Calculated properties

formula & symmetry & system & lab value & theory & remark & result \\
\hline
TiSnS2Te2 & P3m1, #156 & neutral point defect Vac_Te (next to 3 Ti), 24-atom simulation cell & - & GGA-PBE & - & density of states within about 0.4 eV of the Fermi energy 0.609 states/eV per atom \\
WZ InP & - & - & InP (F-43m): volume = 25.27 Å³/atom (diffraction) & GGA-PBEsol & - & cell volume per atom 25.4 Å³/atom \\
spinel CoRh2O4 & - & - & - & GGA-PBE & - & total magnetic moment per atom 0.43 μB per atom \\
ordered GaTe0.25Se0.25S0.5 & - & sheet & - & DFT-LDA & doubtful: it includes the strain energy of another functional's geometry & mixing enthalpy ΔH_mix with respect to Ga2SeS and Ga2TeS in the same 2D structure -0.013 meV/atom \\
PdAuSn8(010) surface & C222, #21 & 17.3 Å thick film & - & r²SCAN & doubtful: it includes the strain energy of another functional's geometry & surface energy 0.43 J/m^2 \\
KAlTe2 & I4/mcm, #140 & - & - & PET-OMat-S+D3(BJ) (machine-learned potential) & - & formation enthalpy -0.78 eV atom⁻¹ \\
rock-salt NaI & - & neutral point defect I_i, 32-atom simulation cell & - & optB86b-vdW & - & net μ_spin per cell 1 Bohr magnetons; maximum site-projected spin moment 0.271 Bohr magnetons \\
ThCr2Si2-type LaPd2As2(100) surface & - & 12.7 Å thick film & - & DFT-LDA & - & surface energy 1.30 J/m^2 \\
GeBi2Te4 & R3m, #160 & - & - & DFT-LDA & - & second-order elastic constant C33 55.39 GPa; second-order elastic constant C44 37.94 GPa \\
ScIn2AlN4 & P-42m & Hg substituting for Al, 1 in 4 & - & revPBE & - & net μ_spin per cell 0.957 Bohr magnetons; maximum site-projected spin moment 0.119 Bohr magnetons \\
Cs2PdF6 & Fm-3m & (110) surface, 12.6 Å film & - & r²SCAN & - & E_vac − E_CBM 5.01 eV \\
Hf3Ni2Si3 & Cmcm & Ge substituting for Si (next to 2 Ni), 16.7% Ge & - & r²SCAN+SOC & - & density of states within about 0.4 eV of the Fermi energy 0.434 states/eV per atom \\
TiNbCN & R3m, #160 & neutral point defect C_N, 28-atom simulation cell & - & GGA-PBE & - & density of states within about 0.4 eV of the Fermi energy 0.336 states/eV per atom \\
Hf5ZrTiN7 & R3m & - & - & GGA-PBE & - & formation enthalpy -1.66 eV atom⁻¹ \\
Tl3As5O9 & P31m, #157 & - & - & DFT-LDA & - & computed minimum direct band gap 2.800 eV \\
CdZn2O3 & P3m1, #156 & point defect Sn_Cd, 1 out of 4 & - & PET-OMAD-S (machine-learned potential) & - & substitution energy E_sub -0.49 eV \\
RuNiAl2 & P4/mmm, #123 & - & - & LDA (VWN) & - & density of states within about 0.2 eV of the Fermi energy 0.342 states/eV per atom; Fermi velocity averaged over the Fermi surface 5.405 10⁵ m/s \\
Heusler MnAu2Al(110) surface & - & 4.5 Å thick film & - & RPBE & - & density of states within about 0.2 eV of the Fermi energy 0.486 states/eV per atom; spin polarization near the Fermi level -5.44 %; maximum site-projected spin moment 4.145 Bohr magnetons \\
CuPt-ordered Ga2PAs & R3m & (11-20) surface, 8.0 Å film & - & GGA-PBEsol & - & E_vac − E_CBM 4.19 eV \\
Cd3SeTe2 & P3m1, #156 & neutral point defect Vac_Te (site 2 of 4), 36-atom host supercell, chemical potentials taken from the elemental phases & - & GGA-PBEsol & doubtful & defect formation enthalpy ΔHf 2.54 eV \\
ordered Zr0.5Ti0.5S1.5Se0.5 & P3m1, #156 & point defect As_S (site 2 of 3), 1 out of 12 & - & r²SCAN+D3(BJ) & - & substitution energy E_sub 2.68 eV \\
RuNiGe2 & Pmn21 & - & - & GGA-PBE & - & a-axis lattice constant 3.189 Å; lattice parameter b 5.649 Å; unit cell dimension c 6.416 Å; calculated density 8.764 g/cm3; nearest-neighbor distance averaged over all atoms 2.424 Å; smallest interatomic separation 2.412 Å \\
ordered Zr0.25Ti0.75N(010) surface & C2/m, #12 & 7.6 Å thick film & - & GGA-PBE & doubtful: it includes the strain energy of another functional's geometry & surface energy 2.66 J/m^2 \\
GdPd2P2 & I4/mmm & (100) surface, 4.1 Å film & - & r²SCAN & - & maximum site-projected spin moment 7.037 Bohr magnetons \\
spinel SiGe2N4 & - & - & - & WC & doubtful: it includes the strain energy of another functional's geometry & formation energy referenced to the Fd-3m phases of Ge3N4 and Si3N4 82.78 meV/atom \\
CoNiGe2(010) surface & Pmn2_1, #31 & 21.3 Å thick film & - & RPBE & - & work function φ 4.51 eV \\
Ca2ZrRuO6 & I4/m, #87 & - & - & r²SCAN & doubtful: it includes the strain energy of another functional's geometry & formation enthalpy -2.77 eV atom⁻¹ \\
Ge2BiSb3Te8 & Cm, #8 & sheet, number of layers: 1 & - & r²SCAN+rVV10 & doubtful & E_vac − E_CBM 4.15 eV \\
Mg4InSb & R-3m, #166 & point defect Ge_Sb, 1 out of 4 & - & DFT-LDA & - & substitution energy E_sub 0.20 eV \\
ordered Nb0.5Ta0.5TiSi2 & Pmmm, #47 & point defect Al_Si (site 2 of 2), 1 out of 16 & - & r²SCAN & - & a-axis lattice constant 3.574 Å; lattice parameter b 4.506 Å; unit cell dimension c 7.546 Å; mean dopant–neighbour distance over the 12 closest atoms 2.773 Å; ΔV/V (per-atom volumes) 0.591 % \\
B2 ZrRu & Pm-3m & (110) surface, 4.6 Å film & - & DFT-LDA & doubtful: it includes the strain energy of another functional's geometry & surface energy 2.23 J/m^2 \\
LiBiI4 & Imma & - & - & HSE06@PBE & - & computed electronic band gap 2.35 eV \\